Measurements on CsPbBr3 (perovskite, Pnma) find an ionisation energy of 5.5 eV (film, ultraviolet photoelectron spectroscopy). At the HSE06 hybrid DFT level, the (010) surface of orthorhombic CsPbBr3 in Pnma (6.8 Å film) shows an ionization energy of 6.50 eV.

According to GGA-PBE, In3GaAlAs5 in R3m (remark: doubtful: it includes the strain energy of another functional's geometry) has a formation energy of -0.29 eV per atom.

At the GGA-PBE level, a (110)-oriented surface of HfSnS₄ (hafnium tin sulfide) in Imma (7.7-Å-thick slab) shows an electron affinity of 5.39 eV.

At the revPBE level, a (111)-oriented surface of AuCu3-type Pb₃La (8.6-Å-thick slab) shows a work function of 3.31 eV.

When C (phase not stated) is measured, the band gap is 5.5 eV (293 K, insulating carbon). According to r2SCAN meta-GGA, rhombohedral graphite (carbon) (remark: doubtful: the gap is so narrow that the bands may be crossed or inverted) has a calculated band gap of 0.04 eV.

At the r²SCAN+D3(BJ) level, a neutral Mg-on-Sn antisite defect (Mg(Sn)) (site 2 of 2) in MgSn₃O₄ (magnesium tin oxide) in I4mm (32-atom cell, μi = μi(pure element)) shows a formation energy of -2.11 eV.

In the lab, Ga0.2In0.8P (alloy, F-43m) shows a band gap of 1.54 eV (single crystal, 300 K, direct, absorption). According to HSE06+D3(BJ)-ATM, In₄GaP₅ (indium gallium phosphide) in Cm has a calculated widest gap near the Fermi level of 1.291 eV and a calculated gap between filled and empty levels of 1.291 eV.

At the revPBE level, a neutral O interstitial in Sr3CuFe2O6 in P4/mmm (48-atom cell) shows a density of states within about 0.4 eV of the Fermi level of 0.345 states/eV per atom, a spin polarisation near the Fermi level of -64.47 % and a largest spin moment on one atom of 3.434 μB.